Computed values

compound	symmetry	system	method	remark	longitudinal wave speed c_L in a polycrystal [km/s]	shear sound speed (polycrystalline) [km/s]	Debye temperature (elastic) [K]	experiment
Cs2KVCl6	Fm-3m	-	MACE-MPA-0 (machine-learned potential)	-	2.880	1.604	166.8	-
CsCl-type CoSi	Pm-3m	-	r2SCAN	doubtful: the cell is unstable against strain in DFT	6.973	3.541	538.8	CoSi (B20, P213): Debye temperature = 625 K (from elastic constants)
potassium nickel chloride (KNiCl3)	#221	-	SevenNet-l3i5 (machine-learned potential)	not the ground state	4.842	2.799	323.2	-
RhNi3	Pmmn	-	PBEsol	-	5.856	2.880	428.7	-
Ir2AlGa	Fm-3m	-	r2SCAN	-	4.900	2.255	316.6	-
Mo-Cr-Zn compound MoCr4Zn	#216	-	PET-OMat-S (machine-learned potential)	-	6.544	3.458	491.4	-
La-Mn-Ti-Pb compound LaMnTiPb2	#119	-	r2SCAN	not the ground state; doubtful	3.176	1.403	160.0	-
L12 Pd3Sn	Pm-3m	-	PBEsol	-	4.814	2.408	321.1	-
Ti-Ta-Mo compound TiTa2Mo	#123	-	PBEsol	-	4.330	1.715	226.6	-
Mg-Mn-Au compound MgMnAu2	#225	-	SevenNet-l3i5 (machine-learned potential)	-	3.365	1.233	161.7	-
BaSrHgSi	F-43m	-	PBEsol	-	3.254	1.885	199.2	-
aluminum tantalum carbide (Al2TaC2)	#12	C2/m order	PBEsol	-	6.365	3.366	494.4	-
Cr-Pt compound CrPt7	#225	-	PET-OMat-S (machine-learned potential)	-	3.736	1.695	229.4	-
Ti-Mn-Pt-In compound TiMnPtIn	#216	-	PET-OMat-S (machine-learned potential)	-	4.206	2.062	276.3	-
strontium silver telluride (SrAg2Te2)	#139	-	HISS	-	3.001	1.339	148.1	-
Zr-Ag compound ZrAg3	#221	-	PET-OMat-S (machine-learned potential)	-	3.536	1.285	161.5	-
GaB2P3	#44	-	PBEsol	-	8.635	5.351	729.3	-
scandium indium bromide (ScInBr6)	#225	-	PET-MAD-S 1.6+D3(BJ) (machine-learned potential)	-	4.000	2.082	207.9	-
Mo-Pd compound Mo3Pd	#223	-	SevenNet-0 (machine-learned potential)	-	5.571	2.194	295.6	-
magnesium molybdenum telluride (MgMo5Te8)	#216	-	PBEsol	-	3.931	1.427	162.8	-
platinum telluride (PtTe2)	#205	-	LDA	-	3.847	1.771	206.0	-
Ti6Al2O	Fm-3m	-	PBEsol	-	7.135	3.777	513.3	-
Sr-Ir-Co compound SrIrCo	#74	-	PBEsol	-	3.920	1.808	233.9	-
Fe-Co compound Fe7Co	#139	-	r2SCAN	-	5.928	3.051	449.4	-
A15 Mo3Ge	Pm-3n	-	MACE-MPA-0 (machine-learned potential)	-	6.357	3.111	418.8	Debye temperature = 510 K (polycrystal, calorimetric, low-temperature specific heat)
Pd-Cd compound Pd7Cd	#225	-	GFN1-xTB (tight binding)	-	3.608	1.206	162.4	-
ordered LiTa0.75Nb0.25O3	#229	-	SevenNet-0 (machine-learned potential)	-	7.439	3.965	567.9	-
Ir-Rh compound IrRh7	#225	-	PET-MAD-S 1.6 (machine-learned potential)	-	5.794	3.376	464.7	-
ordered VPdGe0.5Si0.5	#26	-	PBEsol	-	5.909	3.033	419.4	-
Mn-Cd-Ga compound Mn2Cd5Ga	#55	on the lattice of Mn2Zn5Ga	r2SCAN	-	5.864	2.767	386.3	-
Nb-Mn-Rh-Al compound NbMnRhAl	#216	-	MACE-MPA-0 (machine-learned potential)	-	5.807	2.989	410.3	-
CoPd2	Cmcm	-	PBEsol	-	5.346	2.749	386.0	-